DFT results

Formula  Space group  Case  lab value  Functional  Remark  Result
Ta₄Nb₃V  P4/mmm  neutral niobium antisite on the vanadium site (Nb_V), calculated in a cell of 32 atoms  -  PBEsol  -  N(E) within ~0.4 eV of EF 1.380 states/eV per atom
benitoite-type BaSi₄O₉  -  zinc at the silicon position (Zn_Si) (6-fold site), 1 out of 8  -  HSE06  -  calculated largest energy gap near the Fermi level 5.286 eV; calculated E_LUMO − E_HOMO 0.627 eV; cell spin magnetic moment 2 μ_B; maximum spin magnetic moment on a single atom 0.230 μ_B
Y2Ir4RhB4  Fmmm  neutral Y vacancy, 33-atom cell  -  r2SCAN  -  average outward displacement of the defect's nearest neighbors 0.000 Å; largest atomic shift in the host crystal 0.428 Å
Sr₅LuO₁₂  Pm  far configuration  -  PBEsol  -  shortest Lu···Lu pair distance d_min 4.189 Å
Sn₂TiO₄  P4₂/mbc  lithium at the tin position (Li_Sn), 1 out of 8  -  r2SCAN  -  c-axis lattice parameter 5.951 Å; avg. dopant–NN distance (3 neighbors) 1.879 Å; volumetric strain based on volume per atom -3.502 %
CdInAsS  R3m  (11-20) surface, 6.3 Å film  -  HISS  -  calculated lowest direct band-gap energy E_dir 2.202 eV
lautite (CuAsS)  Pnma  -  a = 11.356, b = 3.754, c = 5.453 Å (diffraction, on the paper's own axes); CuAsS (lautite, Pna21): density 4.9 g/cm³ (measured)  PBEsol  -  unit-cell parameter a 11.26 Å; b lattice parameter 3.755 Å; c-axis lattice parameter 5.360 Å; density ρ 4.997 g/cc; mean distance to the closest neighbouring atom 2.262 Å; smallest interatomic separation 2.250 Å
SrAgAl₆  P4/mmm  -  -  OFR2  -  N(E) within ~0.4 eV of EF 0.268 states/eV per atom
Ta₅Mo₂  R3̄m  -  -  AM05  -  N(E) within ~0.4 eV of EF 0.934 states/eV per atom
CoCr2Te4  C2/m  -  -  HSE06  -  calculated bandgap 0.00 eV
TaS₂H  R3m  neutral sulfur vacancy (V_S) (site 2 of 2), 28-atom cell, chemical potentials of the pure elements  -  MS-B86bl  doubtful: it includes the strain energy of another functional's geometry  energy of formation 2.30 eV
Sc3InGa2N6  Amm2  neutral In-on-Sc antisite (site 3 of 3), 24-atom cell, from the pure elements  -  r2SCAN  -  energy of formation 4.50 eV